compound; symmetry; experiment; theory; remark; ω_max(Γ) [cm⁻¹]
rhombohedral O6PtSr3Zn; R-3c, No. 167; -; DFT-r2SCAN; without LO-TO splitting; 634
trigonal Cs3GdO6Sb2; P-3m1, No. 164; -; DFT-r2SCAN; without LO-TO splitting; 749
orthorhombic InLaO4Sr; Pca2_1, No. 29; -; DFT-r2SCAN; without LO-TO splitting; 624
zeta-O5V2; -; O5V2 (Pmmn): highest zone-centre phonon 992 cm⁻¹ (Raman spectroscopy); DFT-r2SCAN; without LO-TO splitting; 1129
CsAgBr2; P4/nmm; -; r2SCAN+rVV10; without LO-TO splitting; 165
Bi2SbSe3; P-3m1; -; r2SCAN+rVV10; without LO-TO splitting; 195
triclinic F12Fe2Pb3; P-1, No. 2; -; r2SCAN+U; without LO-TO splitting; 583
CoIrF6; R-3; -; r2SCAN+U; without LO-TO splitting; 619
NaAs; P212121; -; DFT-r2SCAN; without LO-TO splitting; 228
tetragonal CoH5Mg2; -; -; DFT-r2SCAN; without LO-TO splitting; 1971
orthorhombic BaKO4P; Pnma, No. 62; -; DFT-r2SCAN; without LO-TO splitting; 1077
Ag4TeSe5; I4/m; -; DFT-r2SCAN; without LO-TO splitting; 154
orthorhombic CdO3Ti; Pmc2_1, No. 26; CdO3Ti (R-3): highest zone-centre phonon 694 cm⁻¹ (powder, Raman spectroscopy); DFT-r2SCAN; without LO-TO splitting; 784
rhombohedral As2Fe3Ti2; R3m, No. 160; -; DFT-r2SCAN; without LO-TO splitting; 317
Ba2BiNbO6; R-3; -; DFT-r2SCAN; without LO-TO splitting; 752
tetragonal MnNiO4Zn; P4_122, No. 91; -; r2SCAN+U; without LO-TO splitting; 692
NiInGaO4; Imma; -; r2SCAN+U; without LO-TO splitting; 695
CdSe; P63mc; -; r2SCAN+rVV10; without LO-TO splitting; 199
monoclinic HfO4V; C2/m, No. 12; -; r2SCAN+U; without LO-TO splitting; 900
hexagonal NiSc6Te2; P-62m, No. 189; -; DFT-r2SCAN; without LO-TO splitting; 243
ZnMoF6; C2/m; -; r2SCAN+U; "has imaginary modes; without LO-TO splitting"; 658
orthorhombic F4In2V; Pbam, No. 55; -; r2SCAN+U; without LO-TO splitting; 401
Ag4SiO4; P42/n; -; DFT-r2SCAN; without LO-TO splitting; 885
C10H12S4; P-1; -; r2SCAN+rVV10; without LO-TO splitting; 3134